First-principles data

Crystal  Space group  System  Method  Result  lab value
monoclinic Y2O3  -  pressure: 20 GPa  HSE  onset of strong absorption (10 per μm) 6.746 eV; reflectance at 589 nm 10.87 %; refractive index at 589 nm 1.984; extinction coefficient at 589 nm 0.000; refractive index at 193 nm 2.449; extinction coefficient at 193 nm 0.043  Y2O3 (B, C2/m) at ambient pressure: refractive index = 1.97 (at 589 nm)
ScZrNO2  Imma  -  TASK  onset of strong absorption (10 per μm) 3.138 eV; reflectance at 589 nm 19.55 %; refractive index at 589 nm 2.581; extinction coefficient at 589 nm 0.095; refractive index at 193 nm 1.945; extinction coefficient at 193 nm 0.977  -
Sr2SeI2  P-3m1  lattice parameters set to Sr2TeI2 values  HSE06+D3(BJ)  onset of strong absorption (10 per μm) 4.572 eV; reflectance at 589 nm 10.77 %; refractive index at 589 nm 1.977; extinction coefficient at 589 nm 0.000; refractive index at 193 nm 2.522; extinction coefficient at 193 nm 0.862  -
ZnGa2O4 spinel  -  -  GGA-PBEsol  onset of strong absorption (10 per μm) 3.869 eV; reflectance at 589 nm 13.22 %; refractive index at 589 nm 2.143; extinction coefficient at 589 nm 0.000; refractive index at 193 nm 2.378; extinction coefficient at 193 nm 0.487  refractive index = 1.91 (spectroscopic ellipsometry)
Pb2HfSnO6  P4/mmm  -  HSE  onset of strong absorption (10 per μm) 4.490 eV; reflectance at 589 nm 16.62 %; refractive index at 589 nm 2.376; extinction coefficient at 589 nm 0.000; refractive index at 193 nm 2.341; extinction coefficient at 193 nm 1.277  -
strontium gallium platinum oxide SrGa2PtO6  R-3  -  LAK  onset of strong absorption (10 per μm) 4.633 eV; reflectance at 589 nm 12.50 %; refractive index at 589 nm 2.094; extinction coefficient at 589 nm 0.000; refractive index at 193 nm 1.674; extinction coefficient at 193 nm 1.951  -
silver aluminum gallium sulfide Ag3AlGa2S6  P31m  ordered P31m structure with 67% unlike-atom pairs  HSEsol  onset of strong absorption (10 per μm) 2.924 eV; reflectance at 589 nm 25.80 %; refractive index at 589 nm 3.064; extinction coefficient at 589 nm 0.005; refractive index at 193 nm 2.415; extinction coefficient at 193 nm 1.819  -
Na2LiAsSe4  I-4  -  DD-r²SCANH  onset of strong absorption (10 per μm) 3.532 eV; reflectance at 589 nm 16.11 %; refractive index at 589 nm 2.341; extinction coefficient at 589 nm 0.000; refractive index at 193 nm 2.279; extinction coefficient at 193 nm 1.514  -
MgTiO3 perovskite  Pnma  -  GGA-PBEsol  onset of strong absorption (10 per μm) 2.798 eV; reflectance at 589 nm 22.58 %; refractive index at 589 nm 2.811; extinction coefficient at 589 nm 0.000; refractive index at 193 nm 2.176; extinction coefficient at 193 nm 1.198  MgTiO3 (geikielite (hexagonal), R-3): refractive index = 2.19 (mean index)
rhodium bismuth selenide RhBiSe  P2_13  pressure: 1.5 GPa  B3PW91  onset of strong absorption (10 per μm) 1.698 eV; reflectance at 589 nm 54.88 %; refractive index at 589 nm 6.269; extinction coefficient at 589 nm 1.654; refractive index at 193 nm 1.187; extinction coefficient at 193 nm 2.388  -
alpha-Ga2O3  -  +2.25% [11-20]/[1-100] shear strain  GGA-PBEsol  onset of strong absorption (10 per μm) 4.157 eV; reflectance at 589 nm 13.50 %; refractive index at 589 nm 2.162; extinction coefficient at 589 nm 0.000; refractive index at 193 nm 2.649; extinction coefficient at 193 nm 0.477  Ga2O3 (R-3c): refractive index = 2.01 (film, 269 nm, at 633 nm, spectroscopic ellipsometry)
strontium titanium oxide SrTiO3  Imma  -  MVS  onset of strong absorption (10 per μm) 3.086 eV; reflectance at 589 nm 18.39 %; refractive index at 589 nm 2.501; extinction coefficient at 589 nm 0.000; refractive index at 193 nm 1.616; extinction coefficient at 193 nm 0.832  SrTiO3 (cubic, Pm-3m): refractive index = 2.409 (at 589 nm, synthetic)
Au4TeSeS6  P1  -  LAK  onset of strong absorption (10 per μm) 1.854 eV; reflectance at 589 nm 36.47 %; refractive index at 589 nm 3.711; extinction coefficient at 589 nm 1.083; refractive index at 193 nm 2.066; extinction coefficient at 193 nm 1.534  -
calcium niobium vanadium oxide CaNbVO6  P-1  ordered P-1 structure with 33% unlike-atom pairs  r²SCAN  onset of strong absorption (10 per μm) 3.506 eV; reflectance at 589 nm 15.95 %; refractive index at 589 nm 2.330; extinction coefficient at 589 nm 0.000; refractive index at 193 nm 1.992  -
SrVSbO6  P1  -  GGA-PBEsol  onset of strong absorption (10 per μm) 2.479 eV; reflectance at 589 nm 20.32 %; refractive index at 589 nm 2.633; extinction coefficient at 589 nm 0.142; refractive index at 193 nm 1.834  -
stannite Cu2ZnGeS4  I-42m  +1.5% shear strain between [001] and [100]  HSE  onset of strong absorption (10 per μm) 2.537 eV; reflectance at 589 nm 24.69 %; refractive index at 589 nm 2.963; extinction coefficient at 589 nm 0.178; refractive index at 193 nm 2.616; extinction coefficient at 193 nm 1.439  unstrained Cu2ZnGeS4 (phase not stated): refractive index = 2.65 (at 886 nm, at photon energy 1.4 eV)
MgZnAl4O8  Amm2  -  HSE  onset of strong absorption (10 per μm) 7.423 eV; reflectance at 589 nm 7.222 %; refractive index at 589 nm 1.735; extinction coefficient at 589 nm 0.000; refractive index at 193 nm 1.958; extinction coefficient at 193 nm 0.018  -
Ac2HfN2Se2  I4/mmm  lattice parameters set to Ac2HfN2S2 values  mBEEF  onset of strong absorption (10 per μm) 2.916 eV; reflectance at 589 nm 25.07 %; refractive index at 589 nm 2.992; extinction coefficient at 589 nm 0.193; refractive index at 193 nm 2.709; extinction coefficient at 193 nm 1.909  -
Ba2TiGeO6  P4/mmm  lattice parameters set to Ba2ZrGeO6 values  GGA-PBEsol  onset of strong absorption (10 per μm) 2.669 eV; reflectance at 589 nm 23.28 %; refractive index at 589 nm 2.864; extinction coefficient at 589 nm 0.031; refractive index at 193 nm 2.401; extinction coefficient at 193 nm 0.878  -
YGeTaO6  P312  -1% (0001) biaxial strain  HSE  onset of strong absorption (10 per μm) 5.856 eV; reflectance at 589 nm 10.94 %; refractive index at 589 nm 1.989; extinction coefficient at 589 nm 0.000; refractive index at 193 nm 2.764; extinction coefficient at 193 nm 0.703  -
K2SrPbSi2O7  P3  lattice parameters set to K2SrPbGe2O7 values  HSE  onset of strong absorption (10 per μm) 5.154 eV; reflectance at 589 nm 6.746 %; refractive index at 589 nm 1.702; extinction coefficient at 589 nm 0.000; refractive index at 193 nm 1.987; extinction coefficient at 193 nm 0.649  -
LiLuF4  I41/a  -  DD-r²SCANH  onset of strong absorption (10 per μm) 13.94 eV; reflectance at 589 nm 2.818 %; refractive index at 589 nm 1.403; extinction coefficient at 589 nm 0.000; refractive index at 193 nm 1.440; extinction coefficient at 193 nm 0.000  refractive index = 1.468 (scheelite, at 632.8 nm, in the basal plane, 300 K)
cinnabar CdTe  -  +3.6% [11-20]/[0001] shear strain  SCAN+rVV10  onset of strong absorption (10 per μm) 2.285 eV; reflectance at 589 nm 36.23 %; refractive index at 589 nm 4.004; extinction coefficient at 589 nm 0.278; refractive index at 193 nm 1.149; extinction coefficient at 193 nm 2.084  unstrained CdTe (F-43m): refractive index = 2.74 (at 1550 nm)
mercury platinum fluoride HgPtF6  R-3  -  GGA-PBEsol  onset of strong absorption (10 per μm) 2.441 eV  -